DFT results

crystal & space group & case & observed & functional & volume [Å³/atom] \\
\hline
LaMnAlO4 & I4mm & - & - & r2SCAN+U & 11.8 \\
Sn2Ge2Te3 & R-3m & - & - & DFT-r2SCAN & 31.6 \\
Sb & R-3m, rhombohedral & - & Sb (Pm-3m): volume 31.55 Å³/atom (diffraction) & r2SCAN+D4 & 32.5 \\
TiW2Co & Fm-3m & - & - & DFT-PBEsol & 14.1 \\
Al3NTe3 & P-1, triclinic & - & - & r2SCAN+rVV10 & 27.1 \\
CoWO3(CO3) & P21/c & - & - & r2SCAN+U & 10.7 \\
BiIr2O7 & Pmm2 & - & - & r2SCAN+rVV10 & 11.9 \\
La5Sb4P & P6_3/mmc, hexagonal & - & - & r2SCAN+rVV10 & 33.5 \\
Ni3GaAs3 & R-3m, rhombohedral & - & - & r2SCAN+rVV10 & 14.2 \\
Ba2HfNbTe6 & P1, triclinic & - & - & DFT-r2SCAN & 36.4 \\
BaSrBiF7 & P2_12_12_1, orthorhombic & spin-unpolarized & - & DFT-r2SCAN & 16.0 \\
HI2O5F & P1 & - & - & r2SCAN+rVV10 & 13.6 \\
RbNaCoMnSe3 & P2_1/m, monoclinic & - & - & DFT-r2SCAN & 28.6 \\
MgScN & P4/nmm, tetragonal & - & - & r2SCAN+rVV10 & 14.6 \\
ZrNb2O5 & P-1, triclinic & - & - & DFT-r2SCAN & 12.8 \\
In2WN4 & Fd-3m, cubic & - & - & DFT-r2SCAN & 12.8 \\
V8WGe & I4_1/a, tetragonal & - & - & DFT-r2SCAN & 13.6 \\
CuInAlTe4 & P2221 & - & - & r2SCAN+rVV10 & 31.4 \\
Mn2ZnAl3 & Pmma & - & - & DFT-r2SCAN & 14.2 \\
MgInZrN3 & P4mm, tetragonal & - & - & DFT-r2SCAN & 14.7 \\
MnIr2O5 & C2/m, monoclinic & - & - & r2SCAN+U & 11.1 \\
CaYFeO4 & P4/nmm, tetragonal & - & - & r2SCAN+U & 12.3 \\
Bi2IrO5 & P1, triclinic & - & - & r2SCAN+rVV10 & 13.8 \\
Zn4SbSe2I & I-42m, tetragonal & - & - & r2SCANh & 26.4 \\